{"compound": "NH4Cl", "space_group": "P4/nmm", "method": "rev-vdW-DF2", "formation energy [eV per atom]": -0.64, "measured": "NH4Cl (II, Pm-3m): formation enthalpy = -75.18 kcal/mol (298 K)"}
{"compound": "cubic Al4Ga4Cu3Pt", "space_group": "P-43m", "method": "DFT-r2SCAN", "formation energy [eV per atom]": -0.33}
{"compound": "monoclinic gallium telluride", "method": "HSE06+D3", "formation energy [eV per atom]": -0.40, "measured": "formation enthalpy = -78.8 kJ/mol (298 K, calorimetry)"}
{"compound": "orthorhombic BiLaO2S", "space_group": "Cmcm", "method": "DFT-HSE06", "formation energy [eV per atom]": -2.10}
{"compound": "tetragonal ferric arsenate", "space_group": "I4_1md", "method": "r2SCAN+U", "formation energy [eV per atom]": -1.48, "measured": "FeAsO4 (P21/c): formation enthalpy = -899 kJ/mol (298.15 K, calorimetry)"}
{"compound": "tetragonal Al2AuCuTe4", "space_group": "I-4", "method": "HSE06+D3", "formation energy [eV per atom]": -0.35}
{"compound": "tetragonal ZnB2S4", "space_group": "I-4", "method": "DFT-r2SCAN", "formation energy [eV per atom]": -0.60}
{"compound": "orthorhombic SnSc2Te4", "space_group": "Pnma", "method": "DFT-HSE06", "formation energy [eV per atom]": -1.08}